When monoclinic perovskite MnBiO3 in C2/c is calculated with r²SCAN, the formation energy is -1.68 eV/atom. When FeCo2Si (Fm-3m) is measured, the formation enthalpy is -154 kJ/mol, or -0.398 eV/atom (powder, 298 K, high-temperature direct synthesis calorimetry). We ran PBE0 on Heusler FeCo2Si and found that its formation energy is -0.50 eV/atom. When wurtzite-stannite CdLi2GeS4 is calculated with DFT-LDA, the formation energy is -0.89 eV/atom. We ran vdW-DF-cx on Tl3PS4 in Pnma and found that its formation energy is -0.43 eV/atom. Measurements on MoBaO4 (I41/a) find a formation enthalpy of -2.674 eV/atom. When tetragonal MoBaO4 is calculated with optB88-vdW, the formation energy is -2.82 eV/atom. We ran RPBE on delafossite CrPdO2 and found that its formation energy is -1.26 eV/atom. As measured, Na2S2 (P63/mmc) has a formation enthalpy of -398 kJ/mol (powder, 298.15 K, experimental value quoted from the National Bureau of Standards tables). We ran r²SCAN on β-Na2S2 and found that its formation energy is -1.01 eV/atom. As measured, SnNiCu2 (alloy, Fm-3m) has a formation enthalpy of -56.39 kJ/mol, or -0.1461 eV/atom (298 K, tin solution drop calorimetry). We ran r²SCAN on Heusler SnNiCu2 and found that its formation energy is 0.08 eV/atom. When AlCaSiN3 in Cc is calculated with MS2, the formation energy is -1.39 eV/atom. In experiments on Th3N4 (R-3m), the formation enthalpy is -1315 kJ/mol (298.15 K, National Bureau of Standards evaluation of thermochemical measurements). We ran RPA on Th3N4 in R-3m (r2SCAN-optimized structure) and found that its formation energy is -1.55 eV/atom. In experiments on InBr (Cmcm), the formation enthalpy is -175.3 kJ/mol (298 K). When InBr in Cmcm is calculated with revPBE (remark: it relaxed far from the starting structure), the formation energy is -0.71 eV/atom. We ran LAK on VCuRb2S4 in Fddd and found that its formation energy is -1.24 eV/atom. We ran revPBE+D3 on Ba2RbP5O15 in Pc and found that its formation energy is -2.42 eV/atom. When MgNb2O6 (Pbcn) is measured, the formation enthalpy is -2576 kJ/mol (powder, DSC heat of reaction of MgO with Nb2O5). When MgNb2O6 in Pbcn is calculated with DFT-LDA, the formation energy is -3.07 eV/atom. When Au2Sc (I4/mmm) is measured, the formation enthalpy is -250.2 kJ/mol (high-temperature direct synthesis calorimetry). We ran r²SCAN on Au2Sc in I4/mmm and found that its formation energy is -0.87 eV/atom. In experiments on WSi2 (I4/mmm), the formation enthalpy is -22.2 kcal/mol (298 K, listed as formation energy). We ran BEEF-vdW on tetragonal WSi2 and found that its formation energy is -0.32 eV/atom. In experiments on WCl4 (C2/m), the formation enthalpy is -443.5 kJ/mol. When WCl4 in C2/m is calculated with RPBE, the formation energy is -0.81 eV/atom. We ran revPBE on Pb2Nb2O15Se4 in C2/c and found that its formation energy is -1.34 eV/atom. When CdEuGeSe4 in Ama2 is calculated with GGA-PBEsol, the formation energy is -0.87 eV/atom. When Ga2BaSi2O8 in C2/c is calculated with r2SCAN+D4, the formation energy is -2.81 eV/atom. Measurements on MoMgO4 (C2/m) find a formation enthalpy of -329.9 kcal/mol (298 K). When beta-MoMgO4 is calculated with SCAN, the formation energy is -2.52 eV/atom. When BaKB5O9 in P2_1/c is calculated with r²SCAN, the formation energy is -2.74 eV/atom. Experimentally, PbS (Fm-3m) has a formation enthalpy of -0.518 eV/atom (298 K). We ran r2SCAN+rVV10, corrected for spin-orbit coupling on galena (PbS) in Fm-3m and found that its formation energy is -0.55 eV/atom. When Sb5O7I in P2_1/c is calculated with HSE, the formation energy is -1.19 eV/atom.